compound  space group  case  functional  remark  calculated band-gap energy [eV]  observed
monoclinic In₅S₅Cl  P2₁/m  +2.25% equibiaxial strain in (001)  HSE06@PBE  -  1.80  -
Nb3ReS4Se4  P3m1  at 4 GPa  optB88-vdW  -  0.00  -
rhombohedral LiTiO₂  R-3m  at the lattice parameters of LiAlO₂  rev-vdW-DF2  -  0.00  -
SiC4  R3m  +2% biaxial strain in the (0001) plane  GFN1-xTB (tight binding)  -  1.32  -
hexagonal BaSnGe₃O₉  P-6c2  under an applied pressure of 4 GPa  HSE06@PBE  -  5.03  -
monoclinic Y₂TaNbO₈  C2  +1.5% [001] uniaxial strain, lateral dimensions fixed  DFT-PBEsol  -  3.64  -
cubic La₂CoTiO₆  Fm-3m  -  DFT (r2SCAN)  not the ground state  0.00  -
hcp Cd  -  -  WC  -  0.00  band gap = 0 eV (a metal, no gap)
rhombohedral CdInAlO₄  R3m  -  revPBE+D3(BJ)  -  1.03  -
YAlN2  P3m1  -  PBE0  -  3.61  -
cubic MgYAuPb  F-43m  -  revPBE  -  0.00  -
monoclinic Ga₂AlAs₂Sb  Cm  -0.75% strain applied along the [001] axis  PBE+D3  -  0.35  -